Within r2SCAN+D3(BJ), SC16 GaAs in Pa-3 is found to have a computed bandgap of 0.00 eV. When GaAs (F-43m) is measured, the band gap is 1.35 eV (direct). monoclinic BiS2 in C2/m was studied in HSE06@PBE, where its computed bandgap equals 1.67 eV. Measurements on it find an optical gap of 1.1 eV (at an unstated temperature, by UV-Vis-NIR spectroscopy). monoclinic AsB3O6 in C2 was studied in GGA-PBEsol, where its computed bandgap equals 4.60 eV. Within GGA-PBE, a sheet of ordered In0.5Ga0.5Te is found to have a computed bandgap of 1.26 eV. Within PBE0, c-Si is found to have a computed bandgap of 1.80 eV. Experiment gives it a band gap of 1.12 eV (diamond cubic, 300 K, absorptance spectroscopy with Tauc analysis). NiIn2O4 in Fd-3m was studied in rVV10, where its computed bandgap equals 0.00 eV. Li2ZnSnS4 in I-4 was studied in r²SCAN, where its computed bandgap equals 2.73 eV. As measured, Li2ZnSnS4 (phase not stated) has a band gap of 2.87 eV. Within PBE+SOC, trigonal Hg2SbBr in P3m1 is found to have a computed bandgap of 0.00 eV. Within GFN1-xTB (tight binding), cubic ordered Sn0.25Si0.75C in P-43m (pressurized to 12 GPa) is found to have a computed bandgap of 2.07 eV. cubic BaTiO3 in Pm-3m (lattice fixed to that of PbTiO3) was studied in r2SCAN0, where its computed bandgap equals 4.33 eV. Experiment gives unstrained BaTiO3 (Pm-3m) a band gap of 3.41 eV (thermal gap from high-temperature equilibrium conductivity (above 600 C), conductivity minimum vs PO2). cubic Bi3ZnN in Pm-3m was studied in r²SCAN, where its computed bandgap equals 0.00 eV. Within r²SCAN, stannite Cu2CoSnSe4 (+2.4% (110) biaxial strain, out-of-plane dimension fixed) is found to have a computed bandgap of 0.00 eV.